formula  symmetry  method  atomic volume [Å3/atom]  measured
CaLaRu$_4$Si$_4$  P4/mmm, #123  r²SCAN  17.4  -
LaPt$_2$Cd$_2$  I4/mmm, #139  PBEsol  21.3  -
Heusler YPd$_2$Sb  -  r²SCAN  19.4  -
rhombohedral perovskite CsGeCl$_3$  -  r2SCAN+rVV10  30.8  -
Pt$_5$Hg$_4$  I4/mmm, #139  r²SCAN  17.4  -
BaSbO$_2$Cl  Cmcm, #63  HSE06+D3  20.0  volume = 20.63 Å³/atom (diffraction)
Li$_2$MgGeS$_4$  I$\bar{4}$, #82  r²SCAN  20.9  -
CsRbO2  Pmmn  r²SCAN  24.4  -
BaHf$_2$SnO$_6$  R3m, #160  r2SCAN+rVV10  14.4  -
CsH$_2$AsO$_4$  Fdd2, #43  r2SCAN+rVV10  15.5  volume = 15.72 Å³/atom (diffraction)
Li$_2$YbIn  Fm$\bar{3}$m, #225  r²SCAN  21.0  -
AlPaMoO$_7$  R3m, #160  r²SCAN  22.4  -